{"compound": "GaAlNAs", "space_group": "P3m1, no. 156", "system": "substitutional Cd impurity at the Al site, under -1% of biaxial strain in the (0001) plane (on the ordered crystal's own axes), 1 in 9", "method": "DFT-LDA", "remark": "doubtful", "ΔE_sub [eV]": 2.21}
{"compound": "NiIn2 (101)", "space_group": "I4/mcm, no. 140", "system": "6.3 Å film", "method": "DFT (PBE)", "remark": "doubtful", "D(E) averaged from about 0.2 eV below to about 0.2 eV above EF [states/eV per atom]": 0.638}
{"compound": "hexagonal diamond elemental silicon (10-10)", "space_group": "P63/mmc, no. 194", "system": "16.6 Å film, hydrogen-capped", "method": "BLYP", "remark": "doubtful: it includes the strain energy of another functional's geometry", "excess energy per unit surface area vs. the bulk and free H2 molecules [J/m^2]": 0.025}
{"compound": "IrRhPt2O8", "space_group": "Pmmm, no. 47", "method": "r2SCAN meta-GGA", "remark": "doubtful: it includes the strain energy of another functional's geometry", "alloy formation enthalpy from the Pmmm parent compounds RhPtO4 and IrPtO4 [meV atom⁻¹]": -9.402}
{"compound": "Co2ZrSi2 (100)", "space_group": "I4/mmm, no. 139", "system": "7.4 Å film", "method": "DFT-LDA", "computed electronic band gap [eV]": 0.00}
{"compound": "AlGaB4N6", "space_group": "Pm, no. 6", "system": "substitutional Si impurity at the B site (site 1 of 4), 1 in 8", "method": "DFT-LDA", "computed largest energy gap near the Fermi level [eV]": 1.436, "computed energy separation between the highest filled and lowest empty states [eV]": 0.000}
{"compound": "Ga4TeSe2S", "space_group": "P3m1", "method": "HSE06@PBE", "computed largest energy gap near the Fermi level [eV]": 0.975, "computed energy separation between the highest filled and lowest empty states [eV]": 0.975}
{"compound": "KYOS", "space_group": "Pmm2", "system": "neutral Y-on-K antisite, 32-atom cell", "method": "r2SCAN meta-GGA", "total magnetic moment per cell [Bohr magnetons]": 0.000, "largest local spin magnetic moment μ_spin [Bohr magnetons]": 0.002}
{"compound": "BiSbSeTe2", "space_group": "P21/m, no. 11", "system": "freestanding sheet, 1 layer", "method": "SCAN", "E_vac − E_CBM [eV]": 4.34}
{"compound": "molybdic anhydride-II", "system": "freestanding sheet, 2 layers", "method": "HSEsol", "E_vac − E_CBM [eV]": 6.72, "experimental value": "MoO3 (Pnma): electron affinity = 6.4 eV"}
{"compound": "LiNbO3-type lithium metatantalate", "system": "substitutional Mg impurity at the Li site, 1 in 8", "method": "DFT (PBEsol)", "computed largest energy gap near the Fermi level [eV]": 3.556, "computed energy separation between the highest filled and lowest empty states [eV]": 0.000, "experimental value": "undoped LiTaO3 (R3c): band gap = 4.8 eV (powder, UV-vis diffuse reflectance)"}
{"compound": "rhombohedral elemental antimony (0001)", "space_group": "R-3m, no. 166", "system": "14.7 Å film", "method": "DFT (PBEsol)", "surface formation energy [J/m^2]": 0.29}
{"compound": "GaScAlBN4", "space_group": "Aem2", "method": "MACE-MPA-0 (machine-learned potential)", "remark": "doubtful: the cell and its end members may not have kept one structure", "alloy formation enthalpy from the Aem2 parent compounds GaAl2BN4 and GaSc2BN4 [meV atom⁻¹]": 78.94}
{"compound": "Hf2S3Se", "space_group": "P3m1", "system": "neutral Hf interstitial, 24-atom cell, from the pure elements", "method": "MACE-MPA-0+D3(BJ) (machine-learned potential)", "E_form [eV]": -1.85}
{"compound": "GaAlPSb", "space_group": "R3m, no. 160", "method": "revPBE", "remark": "doubtful: it includes the strain energy of another functional's geometry", "ΔHf [eV atom⁻¹]": -0.28}
{"compound": "WPb2 (0001)", "space_group": "P6222, no. 180", "system": "7.6 Å film", "method": "DFT (PBE)", "work function Φ [eV]": 4.17}
{"compound": "Li2ScBiS4", "space_group": "C2/m, no. 12", "method": "PET-OMat-S+D3(BJ) (machine-learned potential)", "compression modulus [GPa]": 56}
{"compound": "wurtzite germanium carbide", "space_group": "P63mc, no. 186", "system": "neutral Ge self-interstitial, 48-atom cell, Ge-rich", "method": "DFT (PBE)", "E_form [eV]": 10.68}
{"compound": "InAl2P2As (100)", "space_group": "Imm2, no. 44", "system": "8.0 Å film", "method": "PBE0@PBE", "computed minimum direct band gap [eV]": 2.971}
{"compound": "B2 MgAg", "space_group": "Pm-3m", "system": "(110) surface, 9.3 Å film", "method": "DFT (PBEsol)", "work function Φ [eV]": 4.03}
{"compound": "ordered Al0.25In0.75", "space_group": "Pm-3m, no. 221", "method": "r2SCAN meta-GGA", "remark": "doubtful: it includes the strain energy of another functional's geometry", "ΔHf [eV atom⁻¹]": 0.16}
{"compound": "Li2TaNbO6", "space_group": "Amm2", "method": "HSE06@PBE", "computed minimum direct band gap [eV]": 5.459}
{"compound": "pseudobrookite iron(III) titanate (001)", "system": "15.2 Å film", "method": "MACE-MPA-0 (machine-learned potential)", "remark": "not the ground state", "surface formation energy [J/m^2]": 0.95}
{"compound": "RuNiGe2 (100)", "space_group": "P21, no. 4", "system": "4.7 Å film", "method": "DFT (PBE)", "computed electronic band gap [eV]": 0.00}